First-principles data

## indium (In) in P6$_3$/mmc, no. 194
WC results
calculated bandgap energy: 0.00 eV
experiment: In (phase not stated): band gap 0 eV (a metal, no gap)

## Bi2Se2Te, sheet, -1.6% biaxial strain in its plane
HSE06@PBE results
calculated bandgap energy: 1.84 eV

## 1T-SnSSe, ε$_{biax}$ = +0.5% in the (0001) plane
PBE0 results
calculated bandgap energy: 2.04 eV
experiment: SnSSe (alloy, P-3m1): band gap 1.59 eV (nanostructure, diffuse reflectance)

## cuprous sulfide (Cu$_2$S) in Pn-3m, no. 224
r2SCAN results
calculated bandgap energy: 1.66 eV
experiment: Cu2S (phase not stated): band gap 1.2 eV

## chalcopyrite ZnSiAs2 in I-42d
r2SCAN results
calculated bandgap energy: 1.43 eV
experiment: band gap 1.7 eV (chalcopyrite, 300 K, direct)

## zinc blende hafnium monocarbide
LDA results
calculated bandgap energy: 0.21 eV

## T2-Al$_2$MgC$_2$ in P-3m1, no. 164, ε$_{biax}$ = -0.8% in the (11-20) plane
LDA results
calculated bandgap energy: 1.69 eV

## ordered Mo$_{0.375}$W$_{0.625}$N in C2/m, no. 12
r2SCAN results
calculated bandgap energy: 0.00 eV

## Al$_2$GaIn$_3$N$_6$ in Cm, no. 8, uniaxially strained by -1% along [100]
revPBE results
calculated bandgap energy: 0.80 eV

## lead metasilicate (PbSiO$_3$) in Pm-3m, no. 221, using the PbGeO$_3$ cell parameters
HSEsol results
calculated bandgap energy: 2.10 eV

## ordered Sn$_{0.5}$Ge$_{0.25}$Si$_{0.25}$ in P-4m2, no. 115, at 6 GPa
PBEsol results
calculated bandgap energy: 0.17 eV

## CuAu-I ordered In$_{0.5}$Ga$_{0.5}$As
HSE06 results
calculated bandgap energy: 0.71 eV
experiment: In0.5Ga0.5As (alloy, F-43m): band gap 0.81 eV

## Al$_7$SrBaGe in P4mm, no. 99
rSCAN results
calculated bandgap energy: 0.00 eV

## Cr$_4$ZrN$_5$ in I4/mmm, no. 139, using the ZrTi$_4$N$_5$ cell parameters
PBE results
calculated bandgap energy: 0.00 eV

## beta-zinc pyrovanadate, uniaxially strained by -2.4% along [100]
r2SCAN results
calculated bandgap energy: 2.22 eV

## ReMoS$_2$Se$_2$ in Pm, no. 6, ε$_{biax}$ = -2.4% in the (001) plane
PBE results
calculated bandgap energy: 0.00 eV

## Cd2SeTe in P3m1, +1.5% biaxial strain in the (0001) plane
PBE results
calculated bandgap energy: 0.17 eV

## PtPdSi2 in P21/m, -3% biaxial strain in the (010) plane
rev-vdW-DF2 results
calculated bandgap energy: 0.00 eV

## Al$_3$P$_2$As in Imm2, no. 44, using the Ga$_3$P$_2$As cell parameters
PBE results
calculated bandgap energy: 1.57 eV

## zinc blende ZnS
HSE06@PBE results
calculated bandgap energy: 3.40 eV
experiment: band gap 3.54 eV (sphalerite, 298 K)

## Ag$_2$AuCl$_3$ in Cmcm, no. 63
PBEsol results
calculated bandgap energy: 0.17 eV

## SnGeSiCO$_8$ in Imm2, no. 44
HSE06 results
calculated bandgap energy: 3.87 eV

## Al$_2$InN$_3$ in Immm, no. 71
GW (G₀W₀@PBE) results
calculated bandgap energy: 3.39 eV

## BaCaW2O8 in I-4, -0.5% biaxial strain in the (001) plane
HSE06@PBE results
calculated bandgap energy: 6.11 eV